First-principles data

crystal; space group; theory; remark; result; measured
IrCo2PdSi4; Pm; MACE-MPA-0 (machine-learned potential); -; "arithmetic mean of the Voigt and Reuss shear moduli 73.54 GPa; E_Hill 193.4 GPa"; -
CoIrCuAl; I-4m2; SevenNet-l3i5 (machine-learned potential); -; "arithmetic mean of the Voigt and Reuss shear moduli 42.55 GPa; E_Hill 119.2 GPa; c11 238.1 GPa; c12 228.5 GPa; c13 159.9 GPa; c33 244.3 GPa"; -
InFe3O6; R3; SevenNet-l3i5 (machine-learned potential); -; "arithmetic mean of the Voigt and Reuss shear moduli 68.59 GPa; E_Hill 181.9 GPa; c11 285.8 GPa; c12 146.3 GPa; c13 119.6 GPa; c33 240.3 GPa"; -
InGa3Te2Se2; P3m1; PET-OMat-S+D3(BJ) (machine-learned potential); -; "arithmetic mean of the Voigt and Reuss shear moduli 15.09 GPa; E_Hill 38.36 GPa; c11 69.40 GPa; c12 21.57 GPa; c13 12.59 GPa; c33 35.65 GPa"; -
gallium nitride (GaN); -; PET-MAD-S 1.6+D3(BJ) (machine-learned potential); -; "arithmetic mean of the Voigt and Reuss shear moduli 109.9 GPa; E_Hill 277.1 GPa; c11 352.9 GPa; c12 130.3 GPa; c13 95.01 GPa; c33 387.1 GPa"; shear modulus = 118 GPa, Young's modulus = 294 GPa, C11 = 390 GPa (single crystal, 300 K), C12 = 145 GPa (wurtzite, single crystal, bulk), C13 = 106 GPa (wurtzite), C33 = 398 GPa (single crystal, 300 K)
wurtzite SiGe; P63mc; GFN1-xTB (tight binding); -; "arithmetic mean of the Voigt and Reuss shear moduli 38.09 GPa; E_Hill 97.86 GPa; c11 133.2 GPa; c12 52.28 GPa; c13 39.72 GPa; c33 151.8 GPa"; -
Zn4S3Se; P3m1; PET-OMAD-S+D3(BJ) (machine-learned potential); -; "arithmetic mean of the Voigt and Reuss shear moduli 31.44 GPa; E_Hill 83.09 GPa; c11 123.5 GPa; c12 61.59 GPa; c13 46.57 GPa; c33 142.4 GPa"; -
CaHfAs2; R-3m; MACE-MPA-0 (machine-learned potential); -; "arithmetic mean of the Voigt and Reuss shear moduli 49.61 GPa; E_Hill 121.2 GPa; c11 136.2 GPa; c12 33.45 GPa; c13 47.01 GPa; c33 124.9 GPa"; -
BAlAs2; P3m1; DFT-PBE; -; "arithmetic mean of the Voigt and Reuss shear moduli 57.86 GPa; E_Hill 141.2 GPa; c11 158.4 GPa; c12 40.02 GPa; c13 34.10 GPa"; -
CoNiCuAl3; P4mm; PET-OMat-S (machine-learned potential); -; "arithmetic mean of the Voigt and Reuss shear moduli 70.13 GPa; E_Hill 181.1 GPa; c11 193.3 GPa; c12 123.2 GPa; c13 121.2 GPa; c33 185.7 GPa"; -
Rb3K3Ag2O2; P-4m2; SevenNet-0 (machine-learned potential); -; "arithmetic mean of the Voigt and Reuss shear moduli 10.64 GPa; E_Hill 26.98 GPa; c11 35.98 GPa; c12 10.90 GPa; c13 11.10 GPa; c33 36.18 GPa"; -
Ga5Al5C6As2; P3m1; MACE-MPA-0 (machine-learned potential); -; "arithmetic mean of the Voigt and Reuss shear moduli 38.30 GPa; E_Hill 103.6 GPa; c11 164.6 GPa; c12 93.69 GPa; c13 83.95 GPa; c33 206.7 GPa"; -
YScInN3; I4mm; PET-OMAD-S (machine-learned potential); -; "arithmetic mean of the Voigt and Reuss shear moduli 104.5 GPa; E_Hill 260.1 GPa; c11 319.1 GPa; c12 74.25 GPa; c13 118.9 GPa; c33 266.0 GPa"; -
RuCoPtNi; Pmmm; PET-OMat-S (machine-learned potential); -; "arithmetic mean of the Voigt and Reuss shear moduli 102.5 GPa; E_Hill 264.3 GPa; Hill-averaged Poisson ratio 0.289; aggregate compressional wave velocity V_P 5.088 km/s; speed of sound (shear waves, polycrystal) 2.771 km/s; elastic-constant Debye temperature T_D 392.7 K"; -
MgHf11Si8; P4/m; PET-OMat-S (machine-learned potential); -; "arithmetic mean of the Voigt and Reuss shear moduli 91.79 GPa; E_Hill 224.9 GPa; c11 264.4 GPa; c12 59.13 GPa; c13 92.66 GPa; c33 210.0 GPa"; -
rubidium fluoride (RbF); Fm-3m; SCAN; -; "arithmetic mean of the Voigt and Reuss shear moduli 14.66 GPa; E_Hill 38.16 GPa; c11 69.54 GPa; c12 13.36 GPa; c44 9.18 GPa"; shear modulus = 12.84 GPa (NaCl structure, polycrystal, 298 K, Voigt-Reuss-Hill average of single-crystal constants, from single-crystal elastic constants), Young's modulus = 33.35 GPa (NaCl structure, polycrystal, 298 K, Voigt-Reuss-Hill average of single-crystal constants, from single-crystal elastic constants), C11 = 57 GPa (rock salt, single crystal), C12 = 12.5 GPa (rock salt, single crystal), C44 = 9.25 GPa (300 K)
GeSi4C5; I-4m2; PET-MAD-S 1.6 (machine-learned potential); -; "arithmetic mean of the Voigt and Reuss shear moduli 171.1 GPa; E_Hill 399.9 GPa; c11 463.5 GPa; c12 17.40 GPa; c13 124.8 GPa; c33 350.6 GPa"; -
ZrTaNb2N4; P4/mmm; SevenNet-0 (machine-learned potential); -; "arithmetic mean of the Voigt and Reuss shear moduli 44.71 GPa; E_Hill 127.2 GPa; c11 393.7 GPa; c12 284.9 GPa; c13 199.1 GPa; c33 330.7 GPa"; -
MgMnTe2; Pmn21; PET-OMat-S+D3(BJ) (machine-learned potential); not the ground state; "arithmetic mean of the Voigt and Reuss shear moduli 9.91 GPa; E_Hill 27.47 GPa; Hill-averaged Poisson ratio 0.386; aggregate compressional wave velocity V_P 3.494 km/s; speed of sound (shear waves, polycrystal) 1.507 km/s; elastic-constant Debye temperature T_D 160.0 K"; -
wurtzite indium phosphide; -; SevenNet-0 (machine-learned potential); -; "arithmetic mean of the Voigt and Reuss shear moduli 29.83 GPa; E_Hill 76.15 GPa; c11 102.1 GPa; c12 39.70 GPa; c13 35.35 GPa; c33 87.40 GPa"; InP (F-43m): shear modulus = 34 GPa, Young's modulus = 95 GPa (polycrystal)
ZrO2; P42/nmc; DFT-PBEsol; -; "arithmetic mean of the Voigt and Reuss shear moduli 76.92 GPa; E_Hill 203.4 GPa; c11 372.6 GPa; c12 223.3 GPa; c13 65.42 GPa"; "Young's modulus = 200 GPa (tetragonal (Y-TZP), ceramic, yttria-stabilised); ZrO2 (monoclinic, P21/c): shear modulus = 97 GPa (polycrystal, extrapolated to zero porosity)"
CsCl-type ScCu; -; PET-OMAD-S (machine-learned potential); -; "arithmetic mean of the Voigt and Reuss shear moduli 40.73 GPa; E_Hill 106.2 GPa; c11 126.0 GPa; c12 72.51 GPa; c44 53.98 GPa; Hill-averaged Poisson ratio 0.304"; -
Ni2Cu3Al3; C2/m; PET-OMat-S (machine-learned potential); -; "arithmetic mean of the Voigt and Reuss shear moduli 50.82 GPa; E_Hill 133.4 GPa; Hill-averaged Poisson ratio 0.313; aggregate compressional wave velocity V_P 5.393 km/s; speed of sound (shear waves, polycrystal) 2.814 km/s; elastic-constant Debye temperature T_D 403.0 K"; -
MgZnGe2O6; R3; rigid-ion Morse (force field); -; "arithmetic mean of the Voigt and Reuss shear moduli 89.68 GPa; E_Hill 232.4 GPa; c11 383.4 GPa; c12 147.9 GPa; c13 88.78 GPa; c33 309.0 GPa"; -